Calculated properties

Within SevenNet-0 (machine-learned potential), BaFe2S3 (No. 63) is found to have an energy of formation of -1.03 eV/atom.

Within PET-OMat-S (machine-learned potential), a neutral lead-site vacancy in Pt5InPb (No. 123) (28-atom cell, from the pure elements) is found to have a defect formation energy of 3.20 eV.

The (11-20) surface of CuPt-ordered Ga2PAs (R3m) (3.9 Å film) was studied in WC, where its ionization energy equals 5.43 eV.

A (0001)-oriented surface of hexagonal diamond Si (No. 194) (9.5 Å film, hydrogen-capped) was studied in WC, where its ionization energy equals 4.60 eV.

A neutral Ge vacancy in SnGe (Pmma) (32-atom cell) was studied in DFT-r2SCAN, where its density of states within about 0.4 eV of the Fermi level equals 0.271 states/eV per atom.

Within DFT-PBE, antiperovskite Co4N is found to have a lattice constant a of 3.721 Å, a density of 8.049 g/cm³, a mean distance to the nearest neighbour of 2.015 Å and a mean distance from Co to its 2 nearest neighbours of 2.053 Å. Experimentally, it has a = 3.738 Å.

Within r2SCAN+rVV10, ordered W0.5Mo0.5Te2 (No. 8) is found to have an energy of formation of -0.19 eV/atom.

A (11-20)-oriented surface of Ca2N (No. 166) (9.0 Å film) was studied in DFT-PBE, where its mean distance to the nearest neighbour equals 2.288 Å, its distance between the film's outermost nuclei equals 7.146 Å and its shortest distance between two atoms equals 2.203 Å.

Within DFT-PBE, antimony substituting for tellurium in a sheet of InTeI (12.5% Sb) (remark: doubtful) is found to have an ionization energy of 5.81 eV.

A freestanding sheet of BaSr3F4I4 was studied in DFT-r2SCAN (remark: doubtful), where its ionization energy equals 7.15 eV.

rock-salt YP (No. 225) was studied in DFT (LDA), where its volume equals 21.4 Å³/atom. Experimentally, YP (Fm-3m) has a volume of 22.69 Å³/atom (diffraction).

Within DFT-PBE, ordered NbAs0.5P0.5 (No. 7) (remark: doubtful: it includes the strain energy of another functional's geometry) is found to have an energy of formation of -0.81 eV/atom.

ordered Mg0.25Zn0.75O (No. 25) was studied in DFT-PBEsol, where its calculated widest gap near the Fermi level equals 1.136 eV and its calculated gap between filled and empty levels equals 1.136 eV. In experiments on Mg0.25Zn0.75O (alloy, P63mc), the band gap is 3.83 eV (film, optical absorption).

Within DFT-r2SCAN, VIr3 (No. 139) is found to have a lattice constant a of 3.819 Å and a lattice constant c of 7.601 Å.

GeSSe (P3m1) was studied in LAK, where its calculated band gap equals 0.23 eV.

Within WC, Li4Si3GeO10 (No. 1) (remark: doubtful: it includes the strain energy of another functional's geometry) is found to have an energy of formation of -2.38 eV/atom.